Mn3Ge in P63/mmc, at 4 GPa by PET-OMat-S (machine-learned potential) => V/N 11.4 A^3/atom
MgPb3SnTe5 in R3m, ordering with R3m symmetry, 21% of pairs unlike by r2SCAN => V/N 32.7 A^3/atom
LiCd2GaS4 in I-4 by PBEsol => V/N 22.0 A^3/atom
AlSb in Cmcm by PBEsol => V/N 23.0 A^3/atom; vs observed: AlSb (F-43m): volume 28.86 Å³/atom (diffraction)
TaTiSn2Se8 in C2/m by PBEsol => V/N 24.9 A^3/atom
CoPdAu2Sn4 in C2/m, biaxial ε_∥ = -1.6%, (100) plane by PBEsol => V/N 19.6 A^3/atom
AuNbN2 in R-3m by PBEsol => V/N 13.1 A^3/atom
CdSnSb2 in Pmn2_1 by r2SCAN => V/N 35.2 A^3/atom
Cd4SSe2Te in I-42m by SCAN0 => V/N 28.9 A^3/atom
BaSrMn4O6 in C2/m by PET-OMat-S (machine-learned potential) (remark: doubtful: it relaxed to a cell whose proportions differ from the given one's by over 8%) => V/N 15.4 A^3/atom
SeO3 in Cmcm, at 2 GPa by rev-vdW-DF2 => V/N 16.8 A^3/atom; vs observed: SeO3 (P-421c) at ambient pressure: volume 15.32 Å³/atom (diffraction)
Ca2AuO2I in R-3m, biaxial ε_∥ = +1.5%, (10-10) plane by PBEsol => V/N 21.3 A^3/atom
In3Ga4P6As in R3m, biaxial ε_∥ = +1%, (0001) plane by PET-OMAD-S (machine-learned potential) => V/N 23.1 A^3/atom
NiCuIr in Imma, at 4.5 GPa by PET-OMat-S (machine-learned potential) => V/N 12.0 A^3/atom
C4H6N2O4 in P-1, at 1 GPa by PET-MAD-S 1.6+D3(BJ) (machine-learned potential) => V/N 8.3 A^3/atom; vs observed: C4H6N2O4 (P-1) at ambient pressure: volume 9.08 Å³/atom (150 K, diffraction)
HfPd2In in P4/mmm, -0.75% uniaxial deformation along [100] by PET-OMat-S (machine-learned potential) => V/N 18.5 A^3/atom